We ran PBE+D3(BJ) on Au2SO4 (gold(I) sulfate) [Fddd] and found that its bulk modulus is 42 GPa.
We ran rev-vdW-DF2 on B1 zirconium nitride and found that its bulk modulus is 258 GPa. As measured, it has a bulk modulus of 216 GPa (single crystal, from measured single-crystal elastic constants).